Calculations on La2Te (#139) with r2SCAN+rVV10 yield an energy above the lowest-energy combination of other phases of -8 meV/atom and a DOS at the Fermi level of 0.88 per eV per atom.
With r²SCAN, we obtain for V3IrBe4 (#229) a net magnetic moment μ of 0.10 μB/atom.
Calculations on RbBiHgSe3 (#63) with r2SCAN+rVV10 yield a formation energy of -0.68 eV per atom.
Calculations on NiGa2Se4 (I4/m) with r2SCAN+rVV10 yield a mass density of 5.38 g/cm^3 and an energy of cohesion of 3.63 eV per atom.
Calculations on Cs2Na3(CN2)2(N3) (#8) with r²SCAN yield a computed band-gap energy of 3.47 eV.
With r²SCAN, we obtain for CaLaGaO4 (Cmc21) an electronic contribution to the dielectric constant of 4.19, a min. optical phonon freq. (Γ point) of 31 cm^-1, a maximum phonon frequency ω_max at Γ (with NAC) of 767 cm^-1, a frequency of the softest polar mode of 80 cm^-1 and a static birefringence Δn(0) of 1.65.
With linear response in r2SCAN, we obtain for Mg2IrH2 (#63) a λ_ep (r2SCAN) of 0.26.
Calculations on PtGaO2 (#166) with phonons alone in r2SCAN, at 300 K yield an electron mean free path λ at 300 K (r2SCAN) of 42.0 nm.
Calculations on Na6NHBr2 (#225) with r²SCAN yield a net magnetic moment μ of 0.00 μB/atom.
With r²SCAN, we obtain for Mn3Pt (#115) a cell volume per atom of 14.6 Å^3/atom. Experimentally, Mn3Pt (Pm-3m) has a volume of 14.08 Å³/atom (diffraction).
Calculations on B3C2N2F3 (#38) with r2SCAN+rVV10 yield a cell volume per atom of 9.5 Å^3/atom.
Calculations on BaBrCl (F-43m) with HSE06 yield a computed band-gap energy of 6.33 eV.